Computed values

crystal, symmetry, system, method, remark, result, expt.
Hf2N2S, P6_3/mmc, -3% biaxial strain in the (0001) plane, PBEsol, without LO-TO splitting, highest zone-center phonon 686 cm-1, -
Li3Al2, R-3m, +1% biaxial strain in the (0001) plane, SCAN, -, density of states within about 0.2 eV of the Fermi level 0.189 states/eV per atom, -
CdZnS2, P3m1, +2.4% biaxial strain in the (0001) plane, Stillinger-Weber (force field), -, "energy relative to the unstrained cell 12.04 meV/atom; mean in-plane stress, positive in tension 3.543 GPa", -
CaZnSeTe, R3m, -, HSE06@PBE, -, computed band gap 1.37 eV, -
Ni-Pt compound NiPt, P2, +0.8% uniaxial strain along [001], MACE-MPA-0 (machine-learned potential), -, "energy relative to the unstrained cell 0.590 meV/atom; uniaxial stress, positive in tension 1.740 GPa", -
NaBS2, P21/c, +0.75% biaxial strain in the (001) plane, PBEsol, -, volume 25.1 Å³/atom, unstrained NaBS2 (R-3c): volume = 20.65 Å³/atom (diffraction)
ordered W0.5Mo0.5O3, Pm, -1.5% biaxial strain in the (001) plane, revPBE, doubtful, electron effective mass 0.67 m_e, -
β-brass (CuZn), -, -, PBEsol, -, volume 12.2 Å³/atom, volume = 12.77 Å³/atom (diffraction)
hafnium(IV) silicate, F-43m, -3.6% uniaxial strain along [111], GW (G0W0@PBE), -, computed smallest direct gap 7.048 eV, -
Ti4CN3, C2/m, -0.8% uniaxial strain along [100], PBEsol, -, volume 9.4 Å³/atom, -
nickel disilicide, P-3m1, -, PBEsol, -, volume 12.4 Å³/atom, NiSi2 (Fm-3m): volume = 13.17 Å³/atom (diffraction)
Zr3Ge3Si6N16, P1, -, PET-OMat-S+D3(BJ) (machine-learned potential), -, formation energy -0.97 eV/atom, -
willemite-II trisilicon tetranitride, I-43d, -, PBE0@PBE, -, computed smallest direct gap 6.377 eV, Si3N4 (Fd-3m): band gap = 5.05 eV
NaLiSO, P3m1, -, r2SCAN, -, volume 16.4 Å³/atom, -
Ga3AsSb2, I-4m2, -, PBE, doubtful: it includes the strain energy of another functional's geometry, formation energy -0.20 eV/atom, -
AlGe2TaO6, Fm-3m, -, r²SCAN+rVV10, doubtful, hole mass (harmonic mean over directions) 0.435 m_e, -
ordered Ga0.5Al0.5N, P3m1, +1% uniaxial strain along [0001], MS2, -, "hole mass (harmonic mean over directions) 0.576 m_e; energy relative to the unstrained cell 1.127 meV/atom; uniaxial stress, positive in tension 3.395 GPa", -
Ta2CN, P-6m2, -, r2SCAN, -, volume 11.1 Å³/atom, -
Ba-Pt compound BaPt5, P6/mmm, +0.75% biaxial strain in the (0001) plane, SCAN, -, density of states within about 0.2 eV of the Fermi level 0.514 states/eV per atom, -
gallium(III) antimonide, -, on the lattice of GaBi, r2SCAN, without LO-TO splitting, highest zone-center phonon 194 cm-1, "unstrained GaSb (zinc blende, F-43m): highest zone-centre phonon = 225.6 cm⁻¹ (Raman scattering)"
Al-Nb-Ru compound AlNbRu2, P4/mmm, -, PBE, -, lowest optical phonon at the zone centre (negative if imaginary) 151.9 cm⁻¹, -
aluminium nitride, F-43m, -, HSE06, -, computed band gap 4.57 eV, "band gap = 5.4 eV (zincblende, indirect)"
ordered InAs0.5Sb0.5, P-4m2, -, PBEsol, -, lattice constant a 4.451 Å; lattice constant c 6.280 Å; density 5.690 g/cm³; mean distance to the nearest neighbour 2.695 Å, -
niobium tungsten silicide NbWSi4, Amm2, -, r2SCAN, -, density 7.561 g/cm³; mean distance to the nearest neighbour 2.590 Å; lattice constant a 4.043 Å; lattice constant b 3.305 Å; lattice constant c 12.79 Å; mean distance from the Nb site to its 10 nearest neighbours 2.694 Å, -